{"formula": "cubic C", "sg": "Fd-3m", "case": "-1.5% biaxial strain in the (001) plane, other dimensions held", "xc": "r2SCAN meta-GGA", "static dielectric constant": 5.7, "lab value": "C (diamond, Fd-3m): static permittivity = 5.5 (undoped)"}
{"formula": "Mn2AlSb", "sg": "P21", "xc": "PET-OMat-S (machine-learned potential)", "bulk modulus [GPa]": 109}
{"formula": "GaB3P4", "sg": "P-43m", "xc": "GGA-PBE", "hole mass (harmonic mean over directions) [m_e]": 0.246, "shear modulus (Hill average) [GPa]": 110.5, "Young's modulus (Hill average) [GPa]": 258.8, "elastic constant C11 [GPa]": 251.8, "elastic constant C12 [GPa]": 70.69}
{"formula": "trigonal Nb3ReS4Se4", "sg": "P3m1", "case": "+2% biaxial strain in the (0001) plane, other dimensions held", "xc": "r²SCAN+D3(BJ)", "mean distance to the nearest neighbour [Å]": 2.506, "shortest distance from Se to its first shell of neighbours [Å]": 2.533, "longest distance from Se to its first shell of neighbours [Å]": 2.617}
{"formula": "orthorhombic Ru2Cl5Br", "sg": "Amm2", "case": "-1.5% biaxial strain in the (001) plane", "xc": "rev-vdW-DF2", "remark": "doubtful", "energy relative to the unstrained cell [meV/atom]": 2.551}
{"formula": "CaMg2Bi2", "sg": "P-3m1", "xc": "PET-OMat-S (machine-learned potential)", "volume [Å³/atom]": 30.9, "lab value": "volume = 29.57 Å³/atom (173 K, diffraction)"}
{"formula": "rhombohedral GeSc2Se2Te2", "sg": "R-3m", "xc": "r²SCAN+rVV10", "volume [Å³/atom]": 28.9}
{"formula": "cubic ZnO", "sg": "F-43m", "case": "+5.4% shear strain between [001] and [110]", "xc": "Tersoff (force field)", "lowest optical phonon at the zone centre (negative if imaginary) [cm⁻¹]": 628.6}
{"formula": "trigonal WVS2Se2", "sg": "P3m1", "case": "+2.4% biaxial strain in the (0001) plane", "xc": "revTPSS", "magnetic moment [μB/atom]": 0.14}
{"formula": "monoclinic Sc3AlN4", "sg": "C2/m", "xc": "MACE-MPA-0 (machine-learned potential)", "volume [Å³/atom]": 10.8}
{"formula": "tetragonal Ba2InNbO6", "sg": "P4/mmm", "case": "+2% biaxial strain in the (001) plane", "xc": "GGA-PBEsol", "strain normal to the (001) plane [%]": -1.293}
{"formula": "orthorhombic GeSSe", "sg": "I212121", "xc": "MACE-MPA-0 (machine-learned potential)", "volume [Å³/atom]": 26.9}